Computed values

perovskite KZnF3 [Pm-3m] was studied in r²SCAN+rVV10, where its cell volume per atom equals 13.1 Å³ per atom. Experimentally, KZnF3 (Pm-3m) has a volume of 13.29 Å³/atom (diffraction).
Within r²SCAN, CsAuTe [Pmma] is found to have a calculated density of 6.18 g/cm3, a decomposition energy (negative if stable) of -53 meV/atom and a cohesive energy of the solid of 2.95 eV per atom.
Within DFT (r²SCAN), Co2FeO4 [Imma] (start: r²SCAN) is found to have a r2SCAN mean-field band gap underlying one-shot GW of 0.19 eV.
Within r²SCAN+rVV10, Sr2Fe2O5 [Pbam] is found to have a calculated density of 5.34 g/cm3, a decomposition energy (negative if stable) of -22 meV/atom and a cohesive energy of the solid of 5.55 eV per atom.
The (10-12) surface of Fe2Co3Ge [P-3m1] was studied in RPBE (remark: on (10−12), next to Co and Fe), where its RPBE activation energy for CO dissociation from the gas phase equals 0.38 eV, its RPBE activation energy for CO* dissociation equals 1.85 eV, its DFT-RPBE transition state energy for dissociative chemisorption of CO equals 0.38 eV and its E_ads(dissociated CO, adjacent fragments, RPBE) equals -1.48 eV.
Within HSE06, as a correction to r²SCAN+rVV10, a (01-12) slab of KBO2 [R-3c] (remark: about 1.4 eV more on a face of like energy) is found to have an IP_HSE06 of 5.36 eV and an E_vac − EC (HSE06) of -0.78 eV.
FeCo6Ga5 [P-3m1] was studied in r²SCAN (remark: the magnetic order is undecided), where its maximum atomic magnetic moment μ_max equals 3.01 μB, its saturation magnetization equals 0.00 T, its abs(P(EF)) equals 0.00 % and its energetic preference for ferromagnetism over the lowest-lying alternative ordering equals -1 meV per magnetic atom.
Within r²SCAN, Ca_i in CsC2N5 [C2/c] is found to have an insertion voltage for a single Ca atom of 0.26 V, a change in cell volume induced by one extra calcium atom of 66.5 Å3 and a net cell magnetic moment change ΔM for one added Ca atom of 2 μB.
Li3CuO3 [P42/mnm] was studied in r²SCAN, where its net magnetization equals 0.00 μB per atom.
Mg2InTaO6 [R3] was studied in G0W0@r²SCAN, where its theoretical Eg^G₀W₀ equals 6.30 eV.
K3Ca2F7 [I4/mmm] was studied in HSE, where its theoretical bandgap equals 8.19 eV.
Within r²SCAN, a (103) slab of LaAu2Al2 [P4/nmm] is found to have a work function φ of 3.84 eV.
Within r²SCAN, Li2BaP2 [I4/mmm] is found to have a modulus of rigidity of 42 GPa and a modulus of elasticity in tension of 98 GPa.
Within r²SCAN, a (110) slab of Ta2W3 [I4/mmm] is found to have a work function φ of 4.81 eV.
Within r²SCAN, La4Pt3 [R-3c] is found to have a net magnetization of 0.00 μB per atom.
Vac_N (q = 0) in LaHfN2 [R-3m] was studied in r²SCAN, where its change in total supercell magnetisation on introducing a vacancy equals 0.00 μB.
Within the study of adsorption in HSE06+D4 (starting from r²SCAN's structures), a (0001) slab of La2ZnPdO6 [R-3] is found to have an adsorption energy of hydrogen from HSE06 with the D4 dispersion correction of -1.342 eV.
Within r²SCAN, Sc2Co [I4/mcm] is found to have a net magnetization of 0.00 μB per atom.
Within the study of a defect (r²SCAN, against HSE06's band edges), Cr on Cu's site in Cu2ZnSiSe2S2 [C2] is found to have a defect formation energy for a midgap Fermi level, minimized over the allowed atomic chemical potentials of 1.64 eV.
Within r²SCAN+U, SrMn3(PO4)3 [Imma] is found to have a calculated density of 3.75 g/cm3 and a decomposition energy (negative if stable) of -13 meV/atom.
A (100) slab of Mo3Ru [Pm-3n] was studied in RPBE, where its ΔE_H (RPBE) equals -0.65 eV, its *OH adsorption energy ΔE from RPBE equals -1.274 eV and its RPBE-calculated ΔE_ads(H) − ΔE_ads(OH) equals 0.63 eV.
Within r²SCAN, Ta2Nb6W [I4/mmm] is found to have a calculated density of 11.48 g/cm3, a decomposition energy (negative if stable) of 6 meV/atom, a cohesive energy of the solid of 6.96 eV per atom and an electronic density of states at the Fermi level N(EF) of 1.24 per eV per atom.
Within r²SCAN+rVV10, Tl2HfBr6 [R-3] is found to have a cell volume per atom of 31.5 Å³ per atom.
Within r²SCAN, a (10-11) slab of Gd2PdAl3 [P63/mmc] is found to have an E_surf of 1.36 J m⁻².